ruthenium nickel germanide (RuNi2Ge) [Fm-3m, no. 225], using the RuNi2Cd cell parameters; DFT-PBEsol; electronic density of states near the Fermi level (within about 0.2 eV): 1.404 states/eV per atom; average v_F: 1.866 10⁵ m/s; near-E_F spin polarization: -27.86 %; maximum spin magnetic moment on a single atom: 0.575 Bohr magnetons
hexagonal trinickel nitride; WC; electronic density of states near the Fermi level (within about 0.2 eV): 0.597 states/eV per atom
Ni-Pd compound Ni3Pd [Fm-3m, no. 225], at 5 GPa; DFT (r2SCAN); electronic density of states near the Fermi level (within about 0.2 eV): 1.013 states/eV per atom; average v_F: 3.647 10⁵ m/s; near-E_F spin polarization: -71.63 %; maximum spin magnetic moment on a single atom: 0.797 Bohr magnetons
Ni-V compound NiV2 [Fm-3m, no. 225]; AM05; electronic density of states near the Fermi level (within about 0.2 eV): 1.781 states/eV per atom; average v_F: 2.459 10⁵ m/s; C11: 197.4 GPa; C12: 158.8 GPa; C44: -20.27 GPa
cadmium lanthanum tantalum nitride (Cd2LaTaN4) [I-4m2, no. 119], at 6 GPa; DFT-PBEsol; electronic density of states near the Fermi level (within about 0.2 eV): 0.070 states/eV per atom
O3 P1 V1 [P4mm, no. 99], at 5 GPa; SCAN; electronic density of states near the Fermi level (within about 0.2 eV): 0.365 states/eV per atom; near-E_F spin polarization: 56.88 %; maximum spin magnetic moment on a single atom: 1.202 Bohr magnetons
Fe-Ni compound FeNi2 [I4/mmm, no. 139]; DFT-PBEsol; electronic density of states near the Fermi level (within about 0.2 eV): 0.839 states/eV per atom; average v_F: 3.566 10⁵ m/s; near-E_F spin polarization: -51.34 %; maximum spin magnetic moment on a single atom: 2.531 Bohr magnetons
As1 Co2 I1, freestanding sheet, using the Fe2AsI cell parameters; DFT (LDA); electronic density of states near the Fermi level (within about 0.2 eV): 1.064 states/eV per atom
Sr-La compound SrLa [Cmmm, no. 65]; MS2; electronic density of states near the Fermi level (within about 0.2 eV): 1.575 states/eV per atom; average v_F: 2.515 10⁵ m/s
Ta-Nb-Ru-Co compound TaNbRu5Co [Immm, no. 71], ε_[100] = -3%, uniaxial; DFT-PBE; electronic density of states near the Fermi level (within about 0.2 eV): 1.117 states/eV per atom; energy difference ΔE with respect to the unstrained lattice: 14.36 meV per atom; uniaxial normal stress (compression negative): -10.86 GPa
NiAs-type titanium monosulphide, ε_[0001] = -1%, uniaxial; optB88-vdW; electronic density of states near the Fermi level (within about 0.2 eV): 0.667 states/eV per atom; average v_F: 2.670 10⁵ m/s
Fe-Co-Pt compound Fe2Co5Pt3 [P3m1, no. 156]; PW91; electronic density of states near the Fermi level (within about 0.2 eV): 1.129 states/eV per atom; near-E_F spin polarization: -54.95 %; maximum spin magnetic moment on a single atom: 2.531 Bohr magnetons
ZrCS [C2/m]; DFT-PBE; electronic density of states near the Fermi level (within about 0.2 eV): 0.244 states/eV per atom
Ca-Zn compound CaZn2 [Imma, no. 74], at 1 GPa; DFT-PBEsol; electronic density of states near the Fermi level (within about 0.2 eV): 0.517 states/eV per atom; m.p.: 1024 K; vs lab value: CaZn2 (Imma) at ambient pressure: melting point = 977 K
GePb3C3Sn [Pmm2], -2.25% uniaxial strain along [100]; LAK; electronic density of states near the Fermi level (within about 0.2 eV): 0.169 states/eV per atom
lead bismuth tantalum oxide (Pb2BiTaO6) [P4/mmm, no. 123]; DFT (r2SCAN); electronic density of states near the Fermi level (within about 0.2 eV): 0.150 states/eV per atom